Formula; Space group; Case; observed; Functional; Remark; Result
Al₄CuRu; C2/m; -; -; MS-B86bl; -; density of states within about 0.2 eV of the Fermi level 0.216 states/eV per atom
GaMo; Pm3̄m; -; -; WC; -; "density of states within about 0.2 eV of the Fermi level 0.927 states/eV per atom; mean Fermi velocity 5.353 10⁵ m/s"
VNbTa₂C₃; Cm; with the lattice vectors of Ta₂HfVC₃; -; LAK; -; density of states within about 0.2 eV of the Fermi level 0.423 states/eV per atom
Ni₃VSe₄; P4̄2m; +2% (001) biaxial strain, out-of-plane dimension fixed; -; HSEsol; -; "density of states within about 0.2 eV of the Fermi level 0.725 states/eV per atom; energy relative to the unstrained cell 4.732 meV/atom; mean in-plane stress, positive in tension 1.899 GPa"
GaV₃C; Pm3̄m; with the lattice vectors of Ti₃GaC; -; hybrid DFT (HSE06); -; "density of states within about 0.2 eV of the Fermi level 0.244 states/eV per atom; spin polarisation near the Fermi level -15.66 %; shear modulus (Hill average) 108.2 GPa; Young's modulus (Hill average) 253.1 GPa; elastic constant C11 294.4 GPa; elastic constant C12 43.96 GPa"
Ni₂PdSi₂; I4/mmm; -; -; hybrid DFT (HSE06); -; density of states within about 0.2 eV of the Fermi level 0.425 states/eV per atom
Gd₂BaSe₃; P3̄m1; -; -; LDA+U; not the ground state; "density of states within about 0.2 eV of the Fermi level 0.394 states/eV per atom; spin polarisation near the Fermi level 6.41 %; largest spin moment on one atom 6.930 μB"
GaB4As3P2; R3m; -; -; mTASK; -; density of states within about 0.2 eV of the Fermi level 0.066 states/eV per atom
AlB2-type magnesium diboride; -; -; shear modulus = 115.3 GPa (ceramic, resonant ultrasound spectroscopy), Young's modulus = 272.5 GPa (ceramic, resonant ultrasound spectroscopy); vdW-DF3-opt2; -; "density of states within about 0.2 eV of the Fermi level 0.234 states/eV per atom; mean Fermi velocity 8.365 10⁵ m/s; shear modulus (Hill average) 123.6 GPa; Young's modulus (Hill average) 290.7 GPa; elastic constant C11 434.1 GPa; elastic constant C12 60.09 GPa"
half-Heusler NiMnSb; F-43m; +2.25% biaxial strain in the (001) plane, other dimensions held; unstrained NiMnSb (half-Heusler, F-43m): ordered moment = 3.85 μB (for Mn, spin moment only, XMCD sum rules); DFT (PBEsol); -; "density of states within about 0.2 eV of the Fermi level 0.257 states/eV per atom; mean Fermi velocity 7.851 10⁵ m/s; spin polarisation near the Fermi level 93.98 %; largest spin moment on one atom 3.668 μB; energy relative to the unstrained cell 13.68 meV/atom; mean in-plane stress, positive in tension 5.664 GPa"
Mn₃Ge; P6₃/mmc; +2.4% uniaxial deformation along [11̄00], cell otherwise fixed; Mn3Ge (P63/mmc): ordered moment = 2.5 μB (for Mn, roughly, at 100 K, by neutron diffraction, on a powder); DFT (r2SCAN); -; "density of states within about 0.2 eV of the Fermi level 0.644 states/eV per atom; spin polarisation near the Fermi level -1.32 %; largest spin moment on one atom 2.461 μB"
Al₄CuCo₃; P3m1; -; -; PBEsol+SOC; -; "density of states within about 0.2 eV of the Fermi level 0.854 states/eV per atom; largest spin moment on one atom 1.388 μB; largest orbital moment on one atom, in size 0.073 μB"